Calculated properties

Within GGA-PBE, zinc-blende ZnTe is found to have a second-order elastic constant C33 of 62.9 GPa, a second-order elastic constant C44 of 29.7 GPa and a second-order elastic constant C66 of 29.7 GPa. Experiment gives it a C44 of 31.2 GPa (300 K).
Within rev-vdW-DF2, portlandite (hydrated lime) is found to have a second-order elastic constant C33 of 46.8 GPa, a second-order elastic constant C44 of 12.6 GPa and a second-order elastic constant C66 of 36.4 GPa. Experiment gives it a C33 of 33.6 GPa (portlandite, single crystal, Brillouin spectroscopy), a C44 of 12 GPa (portlandite, single crystal, Brillouin spectroscopy) and a C66 of 35 GPa (portlandite, single crystal, Brillouin spectroscopy).
filled skutterudite Fe4LaSb12 was studied in BEEF-vdW, where its second-order elastic constant C33 equals 178 GPa, its second-order elastic constant C44 equals 44.7 GPa and its second-order elastic constant C66 equals 44.7 GPa.
Within OFR2, zinc-blende ZnS is found to have a second-order elastic constant C33 of 105 GPa, a second-order elastic constant C44 of 47.7 GPa and a second-order elastic constant C66 of 47.7 GPa. Measurements on ZnS (F-43m) find a C44 of 46.13 GPa (β, single crystal).
CeRhIn5 [P4/mmm] was studied in r2SCAN+D4, where its second-order elastic constant C33 equals 136 GPa, its second-order elastic constant C44 equals 46.4 GPa and its second-order elastic constant C66 equals 40.6 GPa. In the lab, it shows a C33 of 141.4 GPa (tetragonal HoCoGa5 type, single crystal, 300 K, resonant ultrasound spectroscopy), a C44 of 43.4 GPa (tetragonal HoCoGa5 type, single crystal, 300 K, resonant ultrasound spectroscopy) and a C66 of 41.8 GPa (tetragonal HoCoGa5 type, single crystal, 300 K, resonant ultrasound spectroscopy).
Within B3LYP, B1 barium monoxide is found to have a second-order elastic constant C33 of 116 GPa, a second-order elastic constant C44 of 38.9 GPa and a second-order elastic constant C66 of 38.9 GPa. As measured, it has a C44 of 34 GPa (single crystal, single-crystal ultrasonics).
geikielite (MgTiO3) [R-3] was studied in B3LYP, where its second-order elastic constant C33 equals 278 GPa, its second-order elastic constant C44 equals 77.3 GPa and its second-order elastic constant C66 equals 99.8 GPa.
Ti3SiC2 [P63/mmc] was studied in vdW-DF2, where its second-order elastic constant C33 equals 304 GPa, its second-order elastic constant C44 equals 122 GPa and its second-order elastic constant C66 equals 118 GPa.
hcp magnesium metal was studied in GGA-PBEsol, where its second-order elastic constant C33 equals 67.9 GPa, its second-order elastic constant C44 equals 18.8 GPa and its second-order elastic constant C66 equals 17.5 GPa. Experiment gives Mg (P63/mmc) a C33 of 61.35 GPa (single crystal, 300 K), a C44 of 16.7 GPa (hcp, single crystal, 298 K) and a C66 of 16.8 GPa ((C11-C12)/2 from experimental constants quoted from the AIP Handbook).
Within rVV10, NaMnF3 (sodium trifluoromanganate) [Pnma] is found to have a second-order elastic constant C33 of 91.4 GPa, a second-order elastic constant C44 of 19.9 GPa and a second-order elastic constant C66 of 25.3 GPa.
Within optB86b-vdW, ErVO4 [I41/amd] is found to have a second-order elastic constant C33 of 317 GPa, a second-order elastic constant C44 of 47.6 GPa and a second-order elastic constant C66 of 19.2 GPa. In the lab, ErVO4 (I41/amd) shows a C33 of 313 GPa (Brillouin scattering), a C44 of 50.1 GPa (Brillouin scattering) and a C66 of 17.7 GPa (Brillouin scattering).
Within vdW-DF-cx, B1 caesium hydride is found to have a second-order elastic constant C33 of 26.6 GPa, a second-order elastic constant C44 of 5.2 GPa and a second-order elastic constant C66 of 5.2 GPa.